DFT results

[HSE06 hybrid DFT] Cs2ZnSn3Se8 in P212121, on the r2SCAN+rVV10 structure (remark: it relaxed far from the starting structure): calculated VBM–CBM gap = 2.02 eV; vs experiment: band gap = 2.12 eV (orthorhombic)
[revPBE+D3] wurtzite cadmium(II) selenide: polycrystalline shear modulus G = 11.7 GPa, orientation-averaged Young's modulus = 32.5 GPa, polycrystalline Poisson's ratio ν = 0.393, C11 = 66.2 GPa, C12 = 45.3 GPa, C13 = 38.2 GPa; vs experiment: shear modulus = 15 GPa (polycrystal, 298 K), Young's modulus = 42 GPa, Poisson's ratio = 0.37, C11 = 74.9 GPa (single crystal, 300 K), C12 = 45.2 GPa (single crystal, 298 K), C13 = 39.4 GPa
[HSE06 hybrid DFT] alpha-Al2O3 in R-3c: ε∞ = 3.04; vs experiment: electronic permittivity = 3.1 (single crystal, 300 K)
[LAK] L12 Pd3Fe in No. 221: a-axis lattice constant = 3.953 angstrom; vs experiment: a = 3.848 Å (L1_2)
[DFT-LDA] common salt (NaCl) (remark: of the electrons alone, at long wavelengths): index of refraction = 1.63, birefringence = 0.000; vs experiment: refractive index = 1.5442 (at 589 nm, 293 K)
[BLYP] Sc2CdS4 thiospinel: mean atomic volume = 23.7 Å^3/atom
[r2SCAN meta-GGA] Pt3Li2B in No. 212: E_form = -0.61 eV per atom
[revTPSS] AlTiNi2 in No. 225: local spin moment on Ni = 0.00 Bohr magnetons